First-principles data

- MgO (#225), (001) plane strained biaxially by +2.4%: PBEsol volume per atom 9.6 A^3/atom; vs experiment: unstrained MgO (Fm-3m): volume 9.34 Å³/atom (diffraction)
- AlNbO4 (P-1): r2SCAN+D3(BJ)-ATM volume per atom 11.9 A^3/atom
- Nb₂TaC₃ (#164): PBEsol volume per atom 11.0 A^3/atom
- NaS (#216): SevenNet-l3i5 (machine-learned potential) volume per atom 32.9 A^3/atom; vs experiment: NaS (R-3m): volume 26.23 Å³/atom (diffraction)
- Na4Mg2SeS3 (Pmm2): SevenNet-l3i5 (machine-learned potential) volume per atom 26.1 A^3/atom
- AlBiO₃ (#160), (0001) plane strained biaxially by +1.5%: PBEsol volume per atom 11.4 A^3/atom
- tetragonal CuBa₂Tl₂O₆, -0.5% uniaxial strain parallel to [001]: PET-OMAD-S (machine-learned potential) volume per atom 15.6 A^3/atom; vs experiment: unstrained CuBa2Tl2O6 (Cmce): volume 15.87 Å³/atom (diffraction)
- Zn₃Pb₃TeS₂Se₃ (#157): PBE volume per atom 30.2 A^3/atom
- In₇Cu₂Ag₂Au (#3), pressurized to 6 GPa: PBEsol volume per atom 18.6 A^3/atom
- MgZnAl4O8 (F-43m): PBE volume per atom 9.7 A^3/atom
- Sc₂AlN₃ (#12), C2/m chemical order, 50% hetero-pairs: LDA volume per atom 10.1 A^3/atom
- MoSnMn₂O₇ (#8), (001) plane strained biaxially by -2%: MACE-MPA-0 (machine-learned potential) (remark: doubtful: it relaxed to a cell whose proportions differ from the given one's by over 8%) volume per atom 14.7 A^3/atom
- Sb₄S₃Se₃ (#26): PBE+D3(BJ) volume per atom 24.7 A^3/atom
- Al₂YScO₆ (#164), pressurized to 5 GPa: MACE-MPA-0 (machine-learned potential) volume per atom 11.0 A^3/atom
- Al₇InP₅As₃ (#8): PBE volume per atom 22.5 A^3/atom
- TiZrSe₂Te₂ (#10), (001) plane strained biaxially by -2.4%: PBE+D3(BJ) volume per atom 23.7 A^3/atom
- 1T-TaSe₂, (0001) plane strained biaxially by -0.75%: r2SCAN+rVV10 volume per atom 22.1 A^3/atom; vs experiment: unstrained TaSe2 (P63/mmc): volume 21.67 Å³/atom (diffraction)
- NiCo₂Si₆ (#164), pressurized to 8 GPa: MACE-MPA-0 (machine-learned potential) volume per atom 12.6 A^3/atom
- orthorhombic GeS (#62): optB88-vdW volume per atom 22.1 A^3/atom; vs experiment: volume 20.54 Å³/atom (diffraction)
- WO₃ (#221): rev-vdW-DF2 volume per atom 13.7 A^3/atom; vs experiment: WO3 (P21/c): volume 13.24 Å³/atom (diffraction)
- MoWS₂Se₂ (#6), (001) plane strained biaxially by +2%: PET-OMAD-S+D3(BJ) (machine-learned potential) volume per atom 18.1 A^3/atom
- SnSi₃CGe₃ (#38), +2% uniaxial strain parallel to [010]: PBEsol volume per atom 18.4 A^3/atom
- GaIn₃SbAs₃ (#25): PET-OMat-S+D3(BJ) (machine-learned potential) volume per atom 28.7 A^3/atom
- TiHfO₄ (#115): SCAN volume per atom 10.3 A^3/atom
- MoV3O8 (Cm), at 6 GPa: LDA volume per atom 10.5 A^3/atom
- Al2Cu (C2/m), -0.5% biaxial strain in the (001) plane: r2SCAN volume per atom 14.1 A^3/atom; vs experiment: unstrained Al2Cu (I4/mcm): volume 14.96 Å³/atom (diffraction)
- MoReO₆ (#65), (100) plane strained biaxially by +0.75%: PBE volume per atom 15.2 A^3/atom
- ZnMgO₂ (#156), +2.4% uniaxial strain parallel to [0001]: LDA volume per atom 11.4 A^3/atom
- Ni₃Co₃Mn₂ (#99): PBE volume per atom 11.2 A^3/atom
- Pt₃Se₄Te₂ (#164): rev-vdW-DF2 volume per atom 22.1 A^3/atom
- NbW (Cmmm), at 6 GPa: PET-OMat-S (machine-learned potential) volume per atom 16.7 A^3/atom
- Bi₂HfMg (#166): r2SCAN+rVV10 volume per atom 27.1 A^3/atom